Calculated properties

compound & space group & system & functional & calculated largest gap near E$_{F}$ [eV] & calculated occupied-unoccupied gap [eV] & expt. \\
\hline
ordered Ge$_{1.5}$Si$_{1.5}$N$_{4}$ & P-6, hexagonal & - & DFT (LDA) & 3.267 & 3.267 & - \\
post-perovskite GeMgO$_{3}$ & - & neutral O vacancy (4-fold site), 30-atom supercell & HSE06@PBE & 3.232 & 3.232 & undoped GeMgO3 (Pbca): optical gap 5.68 eV (polycrystal, 295 K, diffuse reflectance) \\
BiBr$_{2}$F$_{2}$Na & P4mm, tetragonal & +2% biaxial strain in the (001) plane & HSE03 & 2.402 & 2.402 & - \\
C$_{3}$O$_{8}$Sn & C2, monoclinic & Ge substitutional on C (site 2 of 2), 1 out of 6 & PW91 & 2.789 & 2.789 & - \\